formula	symmetry	system	method	result	lab value
Na$_{5}$CuN$_{2}$	#139	+1% strain applied along the [001] axis	DFT-LDA	average volume per atom 22 A^3/atom	-
BaCaPH	#186	-	LAK	average volume per atom 28 A^3/atom	-
TiCoSi	#62	-	r2SCAN meta-GGA	R at 589 nm 55.49 %; 589 nm refractive index 3.696; 193 nm refractive index 1.709; extinction coefficient k at 193 nm 1.868	-
PrNi$_{5}$	#191	+2.4% biaxial strain parallel to (0001), zero out-of-plane strain	CHGNet 0.3.0 (machine-learned potential)	strain energy 13.91 meV atom⁻¹; average in-plane stress (tensile positive) 5.929 GPa	-
Bi3O4Cl	P4/mmm	-	MACE-MPA-0 (machine-learned potential)	C44 7.04 GPa; Poisson's ratio ν$_{H}$ in the Hill approximation 0.352; longitudinal sound speed in the polycrystalline material 3.385 km/s; shear sound speed (polycrystalline) 1.619 km/s; elastic Debye temperature θ$_{D}$ 206.2 K	-
ordered GeS₀.₂₅Se₀.₂₅Te₀.₅	R3m, No. 160	R3m-type order, 10% pairs of dissimilar atoms	DFT (PBEsol)	configurational energy relative to the ordered R3m structure containing 20% unlike pairs 1.247 meV atom⁻¹	-
RbScTe2	R-3m	-	HSE06 hybrid DFT	average volume per atom 34 A^3/atom	-
K2NiF4-type La$_{2}$NiO$_{4}$	-	-	r2SCAN meta-GGA	E$_{f}$ -3.0 eV atom⁻¹	-
ZnAl$_{2}$Se$_{4}$ (zinc aluminum selenide)	#166	under biaxial strain of +2% in the (0001) plane	DD-r2SCANH	calculated bandgap energy 2.3 eV	ZnAl2Se4 (I-4): band gap = 3.52 eV (at 13 K, by optical spectroscopy, on a single crystal)
Ca3Mg6Sb2PAs3	P31m	-	DFT (PBEsol)	m$_{e}$* 0.35 m0	-
FeGe2	C2/m	-	HSEsol	net magnetic moment μ 0.4 μB/atom	-
C$_{14}$H$_{14}$N$_{4}$O$_{6}$	#2	-	HSE06+D3	calculated bandgap energy 3.6 eV	-